hybrid DFT (HSE06) run on hexagonal WC in P-6m2, -3% uniaxial strain along [11-20] finished: average DOS within approximately ±0.2 eV of the Fermi level = 0.089 states/eV per atom, E_strain = 22.16 meV per atom, tension-positive uniaxial stress = -23.75 GPa
DFT-PBEsol run on α-BaCu2Se2, (001) biaxial strain, ε = +3% finished: electron effective mass m* = 0.12 m_e
MACE-MPA-0 (machine-learned potential) run on SnS in P63mc (remark: doubtful) finished: total energy with respect to the Imm2 structure = 138.5 meV per atom
rVV10 run on C29H23OP in Cc finished: V/N = 10.0 Å³/atom; vs expt.: volume 10.57 Å³/atom (273 K, diffraction)
DFT-PBEsol run on cesium lithium chloride (CsLi2Cl3) in P-4m2 finished: low-frequency dielectric constant = 6.0
SevenNet-l3i5 (machine-learned potential) run on iridium germanide (Ir8Ge) in I4/mmm finished: lowest zone-center optical phonon frequency (negative if imaginary) = 55.69 cm-1
GW (G0W0 from r2SCAN) run on CdGeRb2Se4 in I-4 finished: threshold energy for strong absorption (10 per micrometer) = 3.631 eV, R at 589 nm = 15.23 %, 589 nm refractive index = 2.280, imaginary refractive index (589 nm) = 0.000, 193 nm refractive index = 2.506, imaginary refractive index (193 nm) = 1.270
DFT-PBEsol run on TeO3 in P6322 (remark: doubtful: two programs disagree under PBEsol) finished: imaginary refractive index (193 nm) = 0.785
DFT (LDA) run on CoO2Pd delafossite finished: average DOS within approximately ±0.2 eV of the Fermi level = 0.231 states/eV per atom, Fermi velocity averaged over the Fermi surface = 3.874 10⁵ m/s
SCAN+rVV10 run on Ag2NiCuAl6 in Amm2 (remark: doubtful) finished: average DOS within approximately ±0.2 eV of the Fermi level = 0.246 states/eV per atom
PBEsol+DMFT run on C12H12Cl4N2Ni in P-1, lattice parameters set to C12H12Cl4N2Pd values finished: largest long-lived d-shell local moment in the paramagnetic state = 1.522 Bohr magnetons, max. d-shell μ_inst = 1.615 Bohr magnetons
rSCAN run on calcium magnesium silicide (Ca3MgSi6) in Pm (remark: doubtful: it includes the strain energy of another functional's geometry) finished: ΔEf = -0.12 eV per atom